{"formula": "B3InO6", "sg": "C2", "xc": "LAK", "mean electron mass [m_e]": 0.57}
{"formula": "Lu2Zn17", "sg": "R-3m", "xc": "WC", "density of states within about 0.4 eV of the Fermi level [states/eV per atom]": 0.245}
{"formula": "BiSbO4", "sg": "P-4m2", "measured": "BiSbO4 (C2/c): highest zone-centre phonon 783 cm⁻¹ (powder, Raman)", "xc": "SevenNet-0 (machine-learned potential)", "remark": "without LO-TO splitting", "top optical phonon [cm-1]": 553}
{"formula": "AlCHf3", "sg": "Pm-3m", "xc": "DFT-PBEsol", "remark": "without LO-TO splitting", "top optical phonon [cm-1]": 635}
{"formula": "F6Rb2Re", "sg": "P-3m1", "xc": "DFT-PBE", "energy of formation [eV/atom]": -2.50}
{"formula": "ordered Ga0.2Al0.8As", "sg": "Cm", "xc": "GFN1-xTB (tight binding)", "lowest optical phonon at the zone centre (negative if imaginary) [cm⁻¹]": 54.71}
{"formula": "rocksalt thulium mononitride", "xc": "DFT-PBEsol", "remark": "not the ground state", "density of states within about 0.2 eV of the Fermi level [states/eV per atom]": 3.868, "mean Fermi velocity [10⁵ m/s]": 0.675, "spin polarisation near the Fermi level [%]": -92.53, "largest spin moment on one atom [μB]": 1.708}
{"formula": "cubic diamond (carbon)", "case": "at 4 GPa", "measured": "C (diamond, Fd-3m) at ambient pressure: smallest direct gap 7.2 eV (298 K)", "xc": "GW (G0W0 from PBE)", "calculated smallest direct gap [eV]": 7.393}
{"formula": "N2OSiTi", "sg": "Cc", "case": "+2.4% biaxial strain in the (010) plane, other dimensions held", "xc": "DFT (LDA)", "calculated band gap [eV]": 2.21}
{"formula": "FeNi8Pt7", "sg": "Fmmm", "xc": "MACE-MPA-0 (machine-learned potential)", "lowest optical phonon at the zone centre (negative if imaginary) [cm⁻¹]": 60.53}
{"formula": "As4LaRu4Y", "sg": "C2/m", "xc": "DFT-PBE", "volume [Å³/atom]": 18.4}
{"formula": "Cd3Li", "sg": "P63/mmc", "xc": "DFT (r2SCAN)", "density [g/cm³]": 7.288, "mean distance to the nearest neighbour [Å]": 2.976, "lattice constant a [Å]": 6.120, "lattice constant c [Å]": 4.835, "mean distance from the Cd site to its 12 nearest neighbours [Å]": 3.030}
{"formula": "HfIn8O16Si", "sg": "P-1", "case": "at 6 GPa", "xc": "PBE0@PBE", "calculated smallest direct gap [eV]": 3.942}
{"formula": "EuGe2Pt", "sg": "Immm", "xc": "PBE+U", "largest spin moment on one atom [μB]": 6.710}
{"formula": "Co3Ru", "sg": "Pm-3m", "xc": "DFT-PBE", "remark": "without LO-TO splitting", "top optical phonon [cm-1]": 224}
{"formula": "spinel Mg2O4V", "case": "spins alternating (001) planes", "xc": "PBEsol+U", "net moment [μB/atom]": 0.00}
{"formula": "SiO2", "sg": "P6222", "case": "+0.5% uniaxial strain along [0001]", "measured": "unstrained SiO2 (P6222): volume 13.23 Å³/atom (diffraction)", "xc": "non-SCC DFTB (tight binding)", "volume [Å³/atom]": 13.0}
{"formula": "CaCuP", "sg": "P63/mmc", "case": "+1.5% uniaxial strain along [0001]", "xc": "PET-OMAD-S (machine-learned potential)", "remark": "without LO-TO splitting", "top optical phonon [cm-1]": 302}
{"formula": "WGeSi", "sg": "I4mm", "xc": "revTPSS", "density of states within about 0.2 eV of the Fermi level [states/eV per atom]": 0.154, "mean Fermi velocity [10⁵ m/s]": 4.935}
{"formula": "FeNaO4Ti", "sg": "Pnma", "xc": "PBE+U", "volume [Å³/atom]": 11.4}
{"formula": "AlLa2O6Ru", "sg": "I4/m", "xc": "DFT (LDA)", "calculated band gap [eV]": 0.00}
{"formula": "Cu4Ga3InO8", "sg": "P-3m1", "case": "-2% biaxial strain in the (10-10) plane", "xc": "DFT-PBEsol", "calculated smallest direct gap [eV]": 1.281}
{"formula": "AsMg2Te2", "sg": "P63/mmc", "case": "at 6 GPa", "xc": "TPSS", "density of states within about 0.2 eV of the Fermi level [states/eV per atom]": 0.660}
{"formula": "BaHf2O6Sr", "sg": "P4/mmm", "xc": "SCAN", "mean electron mass [m_e]": 0.48}
{"formula": "InKP2S7", "sg": "C2", "case": "+3% biaxial strain in the (010) plane", "measured": "unstrained InKP2S7 (C2): volume 24.74 Å³/atom (diffraction)", "xc": "DFT (r2SCAN)", "volume [Å³/atom]": 26.7}
{"formula": "ordered Ge1.5Si1.5N4", "sg": "C2", "case": "-1.2% biaxial strain in the (010) plane", "xc": "PBE+D3(BJ)", "mean electron mass [m_e]": 0.40}
{"formula": "CaCdZn10", "sg": "P6/mmm", "case": "+3.6% uniaxial strain along [11-20]", "xc": "DFT-PBE", "calculated band gap [eV]": 0.00}
{"formula": "PbSb2Te4", "sg": "R-3m", "case": "+4.5% biaxial strain in the (0001) plane", "xc": "PBEsol0", "calculated band gap [eV]": 0.74}
{"formula": "RuCoPdSi6", "sg": "Imm2", "xc": "PET-OMat-S (machine-learned potential)", "bulk modulus [GPa]": 144}
{"formula": "CrN3V2", "sg": "Immm", "xc": "DFT (LDA)", "remark": "doubtful: it includes the strain energy of another functional's geometry", "energy of formation [eV/atom]": -1.40}
{"formula": "CdLi2Pd", "sg": "Fm-3m", "case": "on the lattice of Li2PdAg", "xc": "DFT (LDA)", "mean distance to the nearest neighbour [Å]": 2.562, "mean distance from the Cd site to its 8 nearest neighbours [Å]": 2.562}
{"formula": "YbMg2Bi2", "sg": "P-3m1", "case": "+2.4% biaxial strain in the (0001) plane, other dimensions held", "xc": "SevenNet-0 (machine-learned potential)", "remark": "without LO-TO splitting", "top optical phonon [cm-1]": 169}